First-principles data

ScGaAl2N4 (Cm) was studied in r2SCAN, where its hole mass (harmonic mean over directions) equals 2.319 m_e. FeInGaO4 (R3m) was studied in PBE (remark: not the ground state), where its volume equals 12.3 Å³ per atom. Within PBE, cubic Co₂Pd₃GeSb (Fd3̄m, no. 227) is found to have an energy of formation of -0.08 eV per atom. rock-salt NbC was studied in PET-MAD-S 1.6 (machine-learned potential) (remark: without LO-TO splitting), where its top optical phonon equals 412 cm⁻¹. Experimentally, it has a zone-centre TO phonon of 17 THz (zone-centre optical mode, TO and LO not distinguished). α-Ge₃N₄ (-0.8% biaxial strain in the (0001) plane) was studied in r2SCAN (remark: without LO-TO splitting), where its top optical phonon equals 909 cm⁻¹. Experiment gives unstrained Ge3N4 (Fd-3m) a highest zone-centre phonon of 854 cm⁻¹ (polycrystal, Raman). Within PBE+D3(BJ), MoSeS (P-3m1) (+1.2% biaxial strain in the (0001) plane) is found to have a strain normal to the (0001) plane of -0.440 %. orthorhombic Mn-Fe-Pt-Ni compound MnFePtNi₅ (Immm, no. 71) was studied in LDA (VWN), where its density of states within about 0.4 eV of the Fermi level equals 0.936 states/eV per atom, its spin polarisation near the Fermi level equals -13.07 % and its largest spin moment on one atom equals 3.116 μB. cubic Mn-Al compound MnAl₃ (Pm3̄m, no. 221) was studied in PBEsol, where its elastic constant C12 equals 80.61 GPa, its elastic constant C44 equals 84.69 GPa, its largest spin moment on one atom equals 1.994 μB, its Poisson's ratio (Hill average) equals 0.246, its longitudinal speed of sound in a polycrystal equals 7.293 km/s and its transverse speed of sound in a polycrystal equals 4.230 km/s. orthorhombic cadmium zinc oxide (CdZn₂O₃) (Imm2, no. 44) (-0.75% biaxial strain in the (001) plane) was studied in HSE06@PBE, where its calculated band gap equals 1.73 eV. Within optB88-vdW, TaNbW2S4Se4 (P-6m2) (+1.6% biaxial strain in the (0001) plane, other dimensions held) (remark: doubtful: it includes the strain energy of another functional's geometry) is found to have an energy relative to the unstrained cell of -7.622 meV/atom. Within r2SCAN, monoclinic ordered K₀.₅Na₀.₅HS (Pm, no. 6) is found to have a static permittivity of 10.9. A 2D sheet of ordered W₀.₅Mo₀.₅S₂ (on the lattice of WMoSe4) was studied in r2SCAN, where its calculated smallest direct gap equals 1.399 eV.